α-U: calculated and measured properties

Transverse speed of sound
- measured: 1940 m/s, or 1.94 km/s (293 K)
- measured: 2 km/s (polycrystal, 293 K)
- measured: 2.02 km/s
- measured: 1.98 km/s (293 K)
- calculated, MACE-MPA-0 (machine-learned potential): 2.006 km/s
- calculated, BEEF-vdW: 2.349 km/s
- calculated, GGA-PBEsol: 2.476 km/s
- calculated, r²SCAN: 2.46 km/s
- calculated, PBEsol+SOC: 2.489 km/s

Debye temperature
- measured: 248 K (compiled low-temperature limit)
- measured: 300 K (orthorhombic (α), 298 K, calorimetric)
- measured: 260 K
- calculated, BEEF-vdW: 282.8 K
- calculated, GGA-PBEsol: 304.7 K
- calculated, MACE-MPA-0 (machine-learned potential): 249.1 K
- calculated, PBEsol+SOC: 304.8 K
- calculated, r²SCAN: 299.9 K

Longitudinal speed of sound
- measured: 3400 m/s, or 3.4 km/s (typical value)
- measured: 3370 m/s, or 3.37 km/s (293 K)
- measured: 3.38 km/s
- measured: 3.5 km/s
- calculated, PBEsol+SOC: 4.035 km/s
- calculated, GGA-PBEsol: 4.052 km/s
- calculated, MACE-MPA-0 (machine-learned potential): 4.122 km/s
- calculated, r²SCAN: 4 km/s
- calculated, BEEF-vdW: 3.752 km/s